DFT results

HfZrSi2O8 (I-4m2), +1.2% uniaxial strain along [100]; GGA-PBE; εs 13.1
monoclinic KH2PO3Te (No. 8); GGA-PBEsol; εs 7.3
calcite-type ZnCO3; GGA-PBE; εs 10.8 [experiment: static permittivity 9.5 (smithsonite)]
CuAu-ordered GaInP2 (No. 115), +2.4% isotropic strain within the (001) plane; GGA-PBEsol (remark: doubtful); εs 14.7
trigonal BaAlGeH (No. 156), uniaxially strained by -1.5% along [0001]; GGA-PBEsol (remark: doubtful); εs 20.6
orthorhombic SnSiO4 (No. 65), uniaxially strained by -0.8% along [100]; GGA-PBEsol; εs 13.1
rock-salt LiBr (No. 225); GGA-PBE; εs 17.5 [experiment: static permittivity 13.23 (293 K)]
SrTiO3 (R3m); GGA-PBEsol (remark: doubtful); εs 391.1 [experiment: SrTiO3 (perovskite, Pm-3m): static permittivity 300 (298 K)]
tetragonal ScInAl2N4 (No. 82), -3% isotropic strain within the (001) plane; GGA-PBEsol; εs 10.5
rock-salt YbSe (No. 225), +2% isotropic strain within the (001) plane; GGA-PBEsol; εs 12.8
WS2 (P63/mmc), at 1 GPa; PBE+D3(BJ); εs 11.9
trigonal Li2ClBr (No. 156); GGA-PBEsol; εs 4.8
monoclinic Y2ScInN4 (No. 10), -0.5% isotropic strain within the (010) plane; GGA-PBEsol (remark: doubtful); εs 60.7
monoclinic Ga3AsP2O12 (No. 5), -0.8% isotropic strain within the (100) plane; r²SCAN; εs 5.7
wurtzite GaN (P63mc), +3% biaxial strain in the (0001) plane, other dimensions held; GGA-PBEsol; εs 11.6 [experiment: unstrained GaN (2H, P63mc): static permittivity 8.9]
Mg5ZnO6 (P31m), at 15 GPa; GGA-PBEsol; εs 6.7
monoclinic HfO2 (P21/c), at 3 GPa; GGA-PBEsol; εs 17.1 [experiment: HfO2 (monoclinic, P21/c) at ambient pressure: static permittivity 17]
CdZnSSe (P3m1), -1% biaxial strain in the (0001) plane; GGA-PBE (remark: doubtful); εs 10.2
rhombohedral MgTiO3 (No. 148), cell parameters taken from CdTiO3; r²SCAN; εs 27.7 [experiment: unstrained MgTiO3 (R-3): static permittivity 16 (ceramic, at 1 MHz)]
matlockite (PbFCl) (P4/nmm), at 6 GPa; GGA-PBEsol; εs 21.7
cubic Ba2CaTeO6 (No. 225), at 12 GPa; GGA-PBEsol; εs 14.0
Pb2HfTiO6 (Pmm2), -1.6% biaxial strain in the (001) plane; GGA-PBE; εs 88.5
Na4Mg2SeS3 (Fmm2), +3% uniaxial strain along [010]; GGA-PBEsol; εs 7.0
h-MgO; GGA-PBEsol; εs 7.1 [experiment: MgO (phase not stated): static permittivity 9.65 (298 K, at 100 Hz)]
ZrSSe (P3m1); PBE+D3(BJ) (remark: doubtful); εs 43.7
trigonal GaAlP2 (No. 156), at 1 GPa; GGA-PBEsol; εs 11.5
cubic BaZrO3 (No. 221); GGA-PBE (remark: doubtful); εs 65.3 [experiment: static permittivity 40 (cubic perovskite, ceramic, 10 K, dielectric spectroscopy)]
Li3VO4 (Pmn21), +1.6% uniaxial strain along [010], other dimensions held; GGA-PBE; εs 7.2 [experiment: unstrained Li3VO4 (Pmn21): static permittivity 6.65 (powder, microwave dielectric measurement)]
tetragonal Hf3ZrO8 (No. 111), uniaxial ε_[001] = -3%, ε⊥ = 0; GGA-PBEsol; εs 43.9
α-LiAlO2 (R-3m), -1.5% uniaxial strain along [0001], other dimensions held; r²SCAN; εs 10.5
trigonal Y2InN3 (No. 164); GGA-PBE (remark: doubtful); εs 47.0
rhombohedral Ca2PI (No. 166), uniaxially strained by +2.4% along [11-20]; GGA-PBE; εs 13.5